DFT results

r2SCAN gives NiSnB2O6 (R-3) (remark: the magnetic order is undecided) a maximum local magnetic moment of 1.70 μB, a saturation magnetization of 0.25 T and an energetic preference for ferromagnetism over the lowest-lying alternative ordering of 0.0 meV per magnetic atom. Boltzmann equation in r2SCAN, with Mg's mass set to 65.4 predicts that ZnMg4Se5 (R3m) (temperature: 300, mass of: Mg, mass: 65.4) has a directionally averaged κL at 300 K from the r2SCAN phonon BTE with one element's mass altered of 12.09 W/(m K), a lattice thermal conductivity along the most conductive direction at 300 K (BTE, r2SCAN, atomic mass of one element changed) of 12.96 W/(m K), a lattice thermal conductivity along the least conductive direction at 300 K (BTE, r2SCAN, one element's atomic mass modified) of 10.34 W/(m K), a ratio of κph along the most conductive direction to that along the least conductive at 300 K with one element assigned a different mass (Boltzmann transport, r²SCAN meta-GGA) of 1.25, an isotopically pure average lattice thermal conductivity at 300 K (r2SCAN, BTE, one element's mass changed) of 12.71 W/(m K) and an average phonon linewidth-to-frequency ratio at 300 K from the r2SCAN Boltzmann transport equation with the mass of one element modified of 0.94 %. r2SCAN+rVV10 predicts that Au2Sb (P-3m1) (remark: with spin-orbit coupling) has an energy relative to competing phases of 73 meV/atom. Boltzmann equation in r2SCAN gives Cu3NaO2 (Ibam) a ratio of coherence conductivity κc to total lattice thermal conductivity κL at 300 K (BTE with the r2SCAN functional) of 6.43 %, a ratio of κL in the most conductive direction to that in the least conductive at 300 K (Boltzmann transport, r²SCAN) of 1.94, a smallest principal value of the lattice thermal conductivity tensor at 300 K calculated with the r²SCAN functional of 2.78 W/(m K), a mean relative phonon linewidth at 300 K (BTE, r2SCAN) of 2.31 % and an isotropic average of the lattice thermal conductivity tensor at 300 K (Boltzmann transport, r2SCAN meta-GGA) of 4.20 W/(m K). HSE06 with spin-orbit coupling, on the junction's k-mesh gives half-Heusler hafnium nickel stannide (F-43m) a computed band gap of the junction material with spin-orbit coupling of 0.40 eV. HSE06 predicts that mullite-type Ga4Bi2O9 (remark: without LO-TO splitting) has a maximum zone-center phonon frequency (no LO-TO splitting) of 877 1/cm. As measured, it has a highest zone-centre phonon of 851 cm⁻¹ (powder, FTIR absorption peak). HSE06 predicts that Tl2Hg3Se4 (C2/c) has a computed Eg (direct) of 1.95 eV and a computed band gap including spin-orbit coupling of 1.78 eV. Experiment gives it an optical gap of 1.57 eV (at an unstated temperature). r2SCAN predicts that inverse spinel NFO (Imma) has an atomic volume of 10.2 Å³ per atom. strained cells' levels (r2SCAN, without spin-orbit coupling) gives Be2MgSe3 (Cmc21) (temperature: 900, bands: hse06, carriers: electrons, doping: 19) a deformation potential constant E1 for electrons of 1.7 eV. r2SCAN0 gives CsPrP4O12 (P21/c) an atomic volume of 14.3 Å³ per atom. As measured, it has a volume of 14.28 Å³/atom (298 K, diffraction). Boltzmann equation in r2SCAN, with La's mass set to 164.9 gives La2Sn2O7 (Fd-3m) (temperature: 300, mass of: La, mass: 164.9) a share of κ_lat due to interband phonon tunnelling at 300 K (r2SCAN, Boltzmann equation, mass substitution on one element) of 6.00 %, a relative weight of four-phonon processes in the scattering of heat-conducting phonons at 300 K after changing the mass of one atomic species (r2SCAN Boltzmann transport) of 6.0 %, a mean free path above which phonons carry half of the heat at 300 K (Boltzmann transport equation, r²SCAN, altered mass for one element) of 134.6 nm, a r2SCAN phonon thermal conductivity in the a direction at 300 K from Boltzmann transport theory with one element's mass artificially altered of 6.77 W/(m K), a κL along b at 300 K (r2SCAN, phonon BTE, modified mass for one element) of 6.77 W/(m K) and a lattice thermal conductivity along the c axis at 300 K (BTE, r2SCAN, one element's mass modified) of 6.77 W/(m K). HSE06+D3 gives zircon-type scandium orthovanadate (I41/amd) an atomic volume of 11.4 Å³ per atom. In experiments on ScVO4 (I41/amd), the volume is 11.79 Å³/atom (296 K, diffraction).